Computed values

Task: estimate the MS-PBEl result for D022 Ni3Nb (+2% uniaxial deformation along [001]).
Answer: cell volume per atom 12 Å3/atom
Experimentally, unstrained Ni3Nb (I4/mmm) has a volume of 12.14 Å³/atom (diffraction).

Task: estimate the LDA result for tetragonal HgBeS2 (P-4m2) (-0.75% uniaxial deformation along [001]).
Answer: cell volume per atom 19 Å3/atom

Q: What does HSE06 give for hexagonal AlNaAsH (P6_3mc) (under 12 GPa)?
A: The cell volume per atom is 15 Å3/atom.

Task: estimate the LDA result for beta-TaNO (P21/c).
Answer: cell volume per atom 10 Å3/atom
Measurements on it find a volume of 10.66 Å³/atom (diffraction).

Task: estimate the mBEEF result for tetragonal AlGaSrTe4 (P4/nbm).
Answer: cell volume per atom 35 Å3/atom

Task: estimate the PBEsol result for tetragonal ScBaTe2F (P4/mmm).
Answer: cell volume per atom 27 Å3/atom

Task: estimate the r2SCAN result for rhombohedral BiKSTe (R3m).
Answer: cell volume per atom 32 Å3/atom

Q: What does revTPSS give for VRh (P4/mmm)?
A: The cell volume per atom is 13 Å3/atom.
In experiments on it, the volume is 13.58 Å³/atom (diffraction).